Li2HOI (space group Pnma), (001) surface, 9.7 Å film by DFT-PBEsol -> calculated smallest direct gap 3.837 eV
HFeSe2 (space group Pnnm), under +0.8% of biaxial strain in the (001) plane (on the ordered crystal's own axes) by DFT (r2SCAN) (remark: doubtful: the average over energy may be far from the value at the Fermi level itself, and can even change the other way) -> density of states within about 0.4 eV of the Fermi level 0.323 states/eV per atom, spin polarisation near the Fermi level -25.75 %
Ga2AlNP2 (space group Imm2), (100)-oriented surface, 3.6 Å thick by revPBE -> electron affinity 3.94 eV
monoclinic InSe, ultrathin sheet, layer count 3 by r2SCAN+D3(BJ) (remark: doubtful) -> mean spacing of the layers 4.724 Å
CuAu-ordered AlGaAs2 by DFT-PBE -> energy of mixing from AlAs and GaAs in the F-43m structure 3.616 meV/atom
LiSbSn2O6 (space group R3), Sn-site In (site 1 of 2), substitution level 1/6 by DFT-PBE -> substitution energy 0.16 eV
Cd2ZnTe3 (space group I-4m2), (100)-oriented surface, 9.1 Å thick by PBE+D3 -> electron affinity 3.66 eV
Pb2Sn4Se3Te3 (space group P2/m), (110)-oriented surface, 11.3 Å thick by DFT-PBE -> calculated band gap 0.23 eV
HfPtS2Se2 (space group Pm), ultrathin sheet, thickness 1 layer by PET-MAD-S 1.6+D3(BJ) (machine-learned potential) -> formation energy -0.93 eV/atom
TaWMo (space group I4mm) by DFT-PBE -> density of states within about 0.4 eV of the Fermi level 0.450 states/eV per atom
Li2TiO3 (space group C2/c) by rigid-ion Morse (force field) -> volume 8.9 Å³/atom
C (space group Fmmm), neutral interstitial H atom, 24-atom host supercell by rev-vdW-DF2 -> largest shift of a host atom 0.272 Å
ZrBeSi (space group P63/mmc), (11-20)-oriented surface, 5.6 Å thick by hybrid DFT (HSE06) -> calculated band gap 0.00 eV
TiZrPTe2, sheet by DFT-PBEsol -> density of states within about 0.4 eV of the Fermi level 0.451 states/eV per atom
Ga2NAs (space group Pmc21) by DFT-PBEsol -> density 5.811 g/cm³, mean distance to the nearest neighbour 2.096 Å, lattice constant a 3.575 Å, lattice constant b 6.231 Å, lattice constant c 5.859 Å, mean distance from Ga to its 2 nearest neighbours 2.012 Å
Si2GeC (space group P63mc) by DFT-PBE -> density of states within about 0.4 eV of the Fermi level 0.196 states/eV per atom, energy of mixing from SiC and SiGe in the P63mc structure 484.5 meV/atom
CoNi2Cu2 (space group I4/mmm), (110)-oriented surface, 5.3 Å thick by EAM (force field) -> surface energy 1.76 J/m2
rock-salt ZrN (space group Fm-3m) by AM05 -> volume 11.8 Å³/atom [expt.: volume = 11.99 Å³/atom (diffraction)]
orthorhombic perovskite SrZrO3 (space group Pnma), (100)-oriented surface, 11.8 Å thick by DFT-PBEsol -> ionization potential 5.83 eV
K2CdSiSe4 (space group I-4), (100) surface, 3.8 Å film by DFT-PBE -> calculated band gap 1.59 eV
hcp Cd, substitutional Ga, substitution level 1/36 by DFT (r2SCAN) (remark: doubtful: it includes the strain energy of another functional's geometry) -> substitution energy 0.41 eV
Pt3S2Se4 (space group C2/m) by optB88-vdW (remark: doubtful) -> density of states within about 0.4 eV of the Fermi level 0.204 states/eV per atom
LuSi2NbO8 (space group I-4m2) by hybrid DFT (HSE06) -> calculated band gap 4.23 eV
SrAu2Se4 (space group I41/a), neutral Se-on-Au antisite, 28-atom host supercell by DFT (LDA) (remark: doubtful) -> net spin moment of the cell 0.429 μB, largest spin moment on one atom 0.080 μB